Simulation summary

## (100)-oriented GaRh2BaAs surface (#107), 6.3-Å-thick slab
r²SCAN+SOC results
work function: 3.70 eV

## MgFe2P2O8 (P1), neutral O vacancy (site 7 of 8), 26-atom cell
LDA+U results
theoretical gap between filled and empty levels: 1.812 eV

## (11-20)-oriented Ga4PdIr2Ba surface (#166), 4.3-Å-thick slab
DFT-PBEsol results
surface energy: 1.15 J/m²

## 4H-SnS2, arsenic substitutional on tin, sublattice concentration 1/8
DFT-HSE06 results
remark: doubtful
theoretical widest gap near the Fermi level: 0.467 eV
net spin moment of the cell: 0.500 μB
largest spin moment on one atom: 0.058 μB
observed: undoped SnS2 (4-layer polytype, P63mc): band gap = 2.22 eV (optical absorption)

## InSc2N (#63), neutral nitrogen vacancy, 32-atom supercell
DFT-HSE06 results
density of states within about 0.4 eV of the Fermi level: 0.474 states/eV per atom

## Al5Ni2Co2Ru (#99)
DFT-PBEsol results
transverse speed of sound in a polycrystal: 3.962 km/s
elastic Debye temperature: 575.0 K

## AlPt3 (#127), zinc substitutional on aluminum, 25% Zn substitution
DFT-r2SCAN results
density of states within about 0.4 eV of the Fermi level: 0.585 states/eV per atom

## MgYbSi (#62), cadmium substitutional on magnesium, sublattice concentration 1/8
DFT-HSE06 results
density of states within about 0.4 eV of the Fermi level: 0.121 states/eV per atom

## Fe7Si (I4/mmm), (100) surface, 3.9 Å film
HISS results
theoretical band gap: 0.00 eV

## AlRuLa2O6 (#148)
DFT-r2SCAN results
lattice constant a: 5.554 Å
lattice constant c: 13.12 Å
density: 7.131 g/cm³
mean distance to the nearest neighbour: 2.018 Å
shortest distance between two atoms: 1.897 Å

## (110)-oriented ordered TiGe0.5Si1.5 surface (#25), 4.5-Å-thick slab
optPBE-vdW results
work function: 4.10 eV

## NiIr3Si2 (#115)
AM05 results
density of states within about 0.4 eV of the Fermi level: 0.641 states/eV per atom